Computed values

[DFT-PBEsol] Y2ScAlO6 (P-6m2): incompressibility = 171 GPa
[r2SCAN+rVV10] barium iron niobate (P4/mmm), at p = 7.5 GPa: net magnetization = 0.5 Bohr magnetons per atom
[r2SCAN+SOC] LaAgBiSb (P4/nmm): average volume per atom = 28 Å³/atom
[DFT-r2SCAN] ScPb2TaO6 (Pmm2) (remark: doubtful): direction-averaged hole mass m_h (harmonic mean) = 0.564 m_e
[DFT-PBE] BiSbTe3, two-dimensional (2D) nanosheet: CBM depth below vacuum = 4.5 eV
[DFT (LDA)] WVSn2S8 (C2/m) (remark: doubtful: it includes the strain energy of another functional's geometry): E_form = -0.6 eV atom⁻¹
[DFT (LDA)] ordered FeS0.5Se0.5 (P4mm): mean density of states in a window of roughly ±0.2 eV centred on E_F = 0.638 states/eV per atom, average band velocity magnitude at E_F = 2.742 10⁵ m/s
[rSCAN] indium(III) telluride, two-dimensional (2D) nanosheet: mean density of states in a window of roughly ±0.2 eV centred on E_F = 0.289 states/eV per atom
[MACE-MPA-0 (machine-learned potential)] CdB2CGe (Ima2), at p = 9 GPa: average volume per atom = 13 Å³/atom
[DFT-r2SCAN] Ag2Al3 (P-3m1), -3% uniaxial strain parallel to [0001]: mean transverse normal strain = 0.663 %
[AM05] AlBN2 (P3m1), at p = 8 GPa: effective mass of electrons = 0.49 m_e
[HSE06+D3(BJ)-ATM] InS, sheet, +3.2% uniaxial strain in its plane, at right angles to a shortest lattice vector, other dimensions held: calculated band gap E_g = 2.5 eV
[DFT-PBE] ordered Sc0.6In0.4N (I4/mmm), +0.75% uniaxial strain parallel to [001]: calculated direct band gap = 0.598 eV
[DFT-PBEsol] ZrSi5N8 (R-3m) (remark: without LO-TO splitting): highest phonon wavenumber at q = 0 (without LO–TO splitting) = 926 cm^-1
[DFT-PBEsol] Li7Sn2 (Cmmm), +1.5% uniaxial strain parallel to [010]: mean density of states in a window of roughly ±0.4 eV centred on E_F = 0.166 states/eV per atom, strain-induced change in total energy = 0.528 meV per atom, uniaxial stress (tension positive) = 0.888 GPa
[r2SCAN+D3(BJ)] Hf2TiS6 (C2/m), -1% biaxial strain in the (001) plane: longest Hf–neighbour distance in the first coordination sphere = 2.536 angstrom, (001) out-of-plane strain = 0.443 %
[r2SCAN+D3(BJ)] wurtzite lithium bromide (P6_3mc): C33 = 34.27 GPa, C44 = 6.88 GPa, ν_VRH = 0.356, polycrystalline P-wave velocity = 3.309 km/s, polycrystalline shear wave velocity = 1.563 km/s, Θ_D (elastic) = 180.7 K; vs measured: LiBr (Fm-3m): Poisson's ratio 0.256 (298 K, isotropic value quoted from compiled elastic data), transverse speed of sound 2.07 km/s (at 298 K); LiBr (NaCl structure, Fm-3m): longitudinal speed of sound 3.622 km/s (polycrystal, derived from elastic constants and density, VRH average); LiBr (NaCl type, Fm-3m): Debye temperature 267 K (298 K, diffraction, X-ray Debye-Waller factors)
[PBE+D3(BJ)] PbMg2I6 (R3m): effective mass of electrons = 0.64 m_e
[DFT-PBEsol] ZrCo3B2 (P6/mmm), +2% uniaxial strain parallel to [11-20]: calculated band gap E_g = 0.0 eV
[GFN1-xTB (tight binding)] ordered AlSb0.25P0.75 (P-43m), +1% uniaxial strain parallel to [001]: average volume per atom = 22 Å³/atom
[MACE-MPA-0 (machine-learned potential)] Zr2NiAuIn (Cmmm): average volume per atom = 19 Å³/atom
[DFT (LDA)] MgGeO2 (P4mm) (remark: doubtful): direction-averaged hole mass m_h (harmonic mean) = 1.692 m_e
[PET-OMat-S (machine-learned potential)] Li12WMoN8 (P-4m2) (remark: without LO-TO splitting): highest phonon wavenumber at q = 0 (without LO–TO splitting) = 891 cm^-1
[PET-OMat-S (machine-learned potential)] LaCu2 (P6/mmm), biaxially strained by -0.5% in the (11-20) plane: strain-induced change in total energy = 0.248 meV per atom, direction-averaged in-plane stress σ_ip (positive for tension) = -0.337 GPa